Computed values

[r2SCAN] Ba3YIn2O4 (P4/nmm): energy of formation = -2.42 eV/atom
[r2SCAN+rVV10] Rb2TlPt3Ir3B7N7Te12 (#143): energy of formation = -0.80 eV/atom
[r2SCAN] Sr4Ce4O11(O2) (#6): energy of formation = -3.26 eV/atom
[r2SCAN] Sn4B2O11 (#2): energy of formation = -2.02 eV/atom
[r2SCAN] Sc3As (Pnma): energy of formation = -0.82 eV/atom
[r2SCAN] Zn12As7Te2 (#12): energy of formation = -0.26 eV/atom
[r2SCAN] SmCo2Si2 (#139): energy of formation = -0.73 eV/atom
[r2SCAN] Nb2WO8 (#31): energy of formation = -2.67 eV/atom
[r2SCAN] Hf3IrSi3 (#12): energy of formation = -0.94 eV/atom
[HSEsol] TiNbO3(PO4) (Pc): energy of formation = -2.81 eV/atom
[r2SCAN] NiPt (#141): energy of formation = -0.09 eV/atom; vs experiment: NiPt (P4/mmm): formation enthalpy -19 kJ/mol (298 K, calorimetry)
[r2SCAN+rVV10] Na2SnSe3 (#36): energy of formation = -0.89 eV/atom
[PBEsol] LaAgPd5ThS8 (#25): energy of formation = -0.99 eV/atom
[HSE06] AgZn2InS4 (#121): energy of formation = -0.75 eV/atom
[r2SCAN] Co3Ge (#225): energy of formation = -0.02 eV/atom
[r2SCAN] SrCaO2 (P4/mmm): energy of formation = -3.04 eV/atom
[r2SCAN+rVV10] Hf5Sn7O24 (#1): energy of formation = -2.72 eV/atom
[r2SCAN] Y2IrSi (#38): energy of formation = -0.93 eV/atom
[r2SCAN] L21 Ru2MnSi: energy of formation = -0.57 eV/atom
[r2SCAN] RePt (#164): energy of formation = -0.13 eV/atom
[optB86b-vdW] BaCaSi (#129): energy of formation = -0.50 eV/atom
[r2SCAN] copper vanadium selenide (Cu3VSe4) (#31): energy of formation = -0.49 eV/atom
[r2SCAN+rVV10] RbYHf2O6 (#123): energy of formation = -3.42 eV/atom
[r2SCAN] Mg5TeSe3S (#156): energy of formation = -1.38 eV/atom
[HSE06] LuNb11O29 (P1): energy of formation = -2.81 eV/atom
[r2SCAN] yttrium metaborate (YB3O6) (#60): energy of formation = -2.97 eV/atom
[r2SCAN] Hf4Mo4C7N (#186): energy of formation = -0.68 eV/atom
[r2SCAN] Zr4C2ON (#166): energy of formation = -1.74 eV/atom
[r2SCAN] Zr2TlB3 (#187): energy of formation = -0.79 eV/atom
[r2SCAN] LaPdAsO (P4/nmm): energy of formation = -1.90 eV/atom
[r2SCAN] ScHf8Sn3B12 (P-3m1): energy of formation = -0.90 eV/atom
[r2SCAN] Li8Hf7N12 (#12): energy of formation = -1.52 eV/atom